Calculations on wurtzite aluminum nitride(10-10) surface (#186) (10.8 Å thin film) with TPSS (remark: doubtful: it includes the strain energy of another functional's geometry) yield a surface energy of 2.27 J/m2.

Calculations on zirconium titanate(100) surface (#119) (7.8 Å thin film) with DFT-PBEsol yield an electron affinity of 3.93 eV.

Calculations on a neutral P vacancy (next to 6 Y) in Y3TlP4 (Pm-3m) (32-atom cell) with DFT-PBEsol yield a mean outward shift of the defect site's first shell of neighbours of 0.081 Å and a largest shift of a host atom of 0.081 Å.

Calculations on NbW<sub>2</sub>MoSe<sub>8</sub> (#44) with PBE+D3(BJ) yield an energy of formation of -0.65 eV/atom.

With DFT-PBEsol, we obtain for HfSnGeSiO<sub>8</sub> (#2) a hole mass (harmonic mean over directions) of 1.568 m_e.

With DFT-PBE, we obtain for magnesium metasilicate (#44) a lattice constant a of 2.823 Å, a lattice constant b of 10.65 Å and a lattice constant c of 5.883 Å.

With DFT-HSE06, we obtain for CaPdBr6 (R-3) a calculated widest gap near the Fermi level of 1.587 eV and a calculated gap between filled and empty levels of 1.587 eV.

With DFT-r2SCAN, we obtain for a neutral Y vacancy in YTiGe (P4/nmm) (24-atom cell) a mean outward shift of the defect site's first shell of neighbours of 0.013 Å and a largest shift of a host atom of 0.224 Å.

Calculations on a N atom occupying an O lattice site (NO) in ferroelectric lithium tantalate (4.17% N-doped) with DFT-PBEsol yield a net spin moment of the cell of 0.999 μB and a largest spin moment on one atom of 0.494 μB.

Calculations on a (001) slab of indium (roughly 13 Å in thickness, outermost In sites occupied by Ag) with DFT-PBE yield a mean distance to the nearest neighbour of 2.968 Å, a height between the outermost atoms of 9.676 Å and a distance from a replaced site to the nearest atom of the rest of the film of 2.867 Å.

Calculations on As substituting for Si (site 1 of 4) in GeSi4 (R-3m) (12.5% As) with DFT-r2SCAN yield a calculated widest gap near the Fermi level of 0.329 eV and a calculated gap between filled and empty levels of 0.000 eV. In the lab, Si0.8Ge0.2 (alloy, amorphous) shows an optical gap of 1.62 eV (film, hydrogenated (a-Si1-xGex:H), glow discharge).

Calculations on neutral Al on the In site (AlIn) in InAl<sub>2</sub>Sb<sub>3</sub> (#8) (30-site supercell, all Δμ = 0 relative to the elemental phases) with PET-OMat-S+D3(BJ) (machine-learned potential) yield a defect formation energy of -0.04 eV.

With r²SCAN+rVV10, we obtain for rock-salt PbTe (Fm-3m) (remark: doubtful: it includes the strain energy of another functional's geometry) an energy of formation of -0.50 eV/atom. In experiments on PbTe (Fm-3m), the formation enthalpy is -68.6 kJ/mol (cubic, 298 K).

Calculations on smithsonite (zinc carbonate) with DFT-PBEsol yield a static permittivity of 10.0. Experimentally, it has a static permittivity of 9.58 (powder, coaxial line at 900 MHz).

Calculations on IrCo<sub>4</sub> (#12) with SevenNet-l3i5 (machine-learned potential) yield a bulk modulus of 204 GPa.

Calculations on strontium disilicide(11-20) surface (#166) (9.7 Å thin film) with DFT-PBE yield a density of states within about 0.2 eV of the Fermi level of 0.495 states/eV per atom.